First-principles data

Formula & Symmetry & Method & Cell volume per atom [A^3/atom] & measured \\
\hline
MgZn₃O₄ & Pm3̄m, cubic & SevenNet-0 (machine-learned potential) & 10.1 & - \\
W & Im3̄m, cubic & TPSS & 16.0 & volume 15.85 Å³/atom (298 K, diffraction) \\
Cd2SeTe & P3m1 & PBE & 32.9 & - \\
SrCaMg₄ & P6₃mc, hexagonal & PET-MAD-S 1.6 (machine-learned potential) & 30.4 & - \\
zinc-blende ZnS & F-43m & rSCAN & 19.4 & volume 19.78 Å³/atom (diffraction) \\
Ti₃Nb₂N₅ & Immm, orthorhombic & PBEsol & 9.8 & - \\
Al₂O₃ & R3̄, rhombohedral & MACE-MPA-0 (machine-learned potential) & 9.2 & Al2O3 (R-3c): volume 8.48 Å³/atom (diffraction) \\
CuZnCdScS₄ & I4̄, tetragonal & PBEsol & 21.0 & - \\
KAlTi2O6 & Amm2 & PBEsol & 16.0 & - \\
FeCoB & Fmmm, orthorhombic & PBEsol & 8.6 & - \\
InGa₃Al₂As₂N₄ & Cm, monoclinic & SevenNet-0 (machine-learned potential) & 15.3 & - \\
LaInO₃ & R3̄c, rhombohedral & SevenNet-0 (machine-learned potential) & 14.5 & LaInO3 (Pnma): volume 13.97 Å³/atom (295 K, diffraction) \\